DFT results

r2SCAN meta-GGA gives B2 indium monoantimonide a calculated band gap of 0.00 eV. Measurements on InSb (sphalerite, F-43m) find a band gap of 0.17 eV (300 K, direct).
DFT (PBE) predicts that LiBaMgAuAs2 (C2/m) has a net moment of 0.00 μB/atom.
r2SCAN+rVV10 predicts that potassium diiodoaurate(I) (KAuI2) (P21/c) has a shear modulus of 4 GPa and a Young's modulus of 11 GPa.
r2SCAN+rVV10 predicts that orthorhombic perovskite sodium nickel trifluoride has a volume of 11.0 Å³/atom. Experiment gives NaNiF3 (Pnma) a volume of 11.42 Å³/atom (diffraction).
r2SCAN meta-GGA gives RbInSn2Se6 (P1) a volume of 32.7 Å³/atom.
r2SCAN meta-GGA gives Au2P7 (C2/m) a volume of 20.1 Å³/atom.
r2SCAN meta-GGA predicts that orthorhombic perovskite KHgF3 has a shear modulus of 12 GPa and a Young's modulus of 34 GPa.
a learned potential (on structures that it relaxed and DFT didn't) predicts that VIr2 (Pnma) (ion: V, by: vacancy, directions: 1) has a migration barrier for V by vacancies along the easiest path, by a learned potential of 1.86 eV.
r2SCAN meta-GGA predicts that Mn2Mo3O8 (P3m1) has an energy of formation of -2.04 eV/atom.
r2SCAN meta-GGA predicts that Cs2TlInF6 (Fm-3m) has a volume of 21.1 Å³/atom.
r2SCAN meta-GGA gives CdSiO3 (C2/c) a bulk modulus of 89 GPa.
r2SCAN+U+rVV10 predicts that KVBr3 (P63/mmc) has a volume of 28.9 Å³/atom.